## Hf3SiO8 (space group Cmmm), (100) surface, 9.9 Å film
GGA-PBEsol results
surface energy: 1.32 J/m2

## (0001)-oriented Sn3Pt2 surface (space group P63/mmc), thickness t = 19.5 Å
GGA-PBE results
density of states within about 0.2 eV of the Fermi level: 0.399 states/eV per atom

## GaAu, (001)-oriented film, around 13 angstroms thick, outermost gallium swapped out for tin
PW91 results
calculated band gap: 0.00 eV

## Co3Ru3TiTa (space group P4mm)
WC results
density of states within about 0.4 eV of the Fermi level: 1.244 states/eV per atom

## (0 1 0)-oriented Nb3Ti2CN4 surface (space group Immm), thickness t = 8.6 Å
GGA-PBE results
remark: doubtful: it includes the strain energy of another functional's geometry
surface energy: 1.24 J/m2

## Ge4Si3C (space group R3m)
vdW-DF-cx results
density of states within about 0.4 eV of the Fermi level: 0.106 states/eV per atom

## hexagonal diamond Si (space group P63/mmc), (0001) surface, 12.6 Å film, hydrogen-capped
HSE06@PBE results
electron affinity: 3.54 eV

## ordered Mg0.2Zn0.6Cd0.2O (space group Cm)
SevenNet-0 (machine-learned potential) results
formation energy: -1.61 eV/atom

## TiS2 (space group P-3m1)
PBE+D3(BJ) results
volume: 17.9 Å³/atom
measured: volume = 19.14 Å³/atom (diffraction)

## ordered Mg1.5Zn0.5In (space group P-62m)
PET-MAD-S 1.6 (machine-learned potential) results
bulk modulus: 49 GPa

## CsNbWO6 (space group Imma)
r²SCAN results
volume: 15.6 Å³/atom

## (11-20)-oriented 2H-carborundum surface (space group P63mc), 6.2 Å slab, dangling bonds saturated with H
HSE06@PBE results
calculated band gap: 4.42 eV
measured: bulk SiC (2H, P63mc): band gap = 3.2 eV

## (1 1 1)-oriented L12 Pt3Pd surface, thickness t = 6.9 Å
GGA-PBE results
mean distance to the nearest neighbour: 2.781 Å
distance between the film's outermost nuclei: 4.820 Å
shortest distance between two atoms: 2.777 Å

## BaCaNb2O6 (space group P4/mmm)
r²SCAN results
density of states within about 0.4 eV of the Fermi level: 0.246 states/eV per atom

## bismite (bismuth sesquioxide), (1 0 0) facet, thickness t = 10.8 Å
r²SCAN results
surface energy: 0.52 J/m2

## (1 1 0)-oriented SnSSe surface (space group Imma), thickness t = 8.0 Å
r²SCAN results
ionization potential: 6.05 eV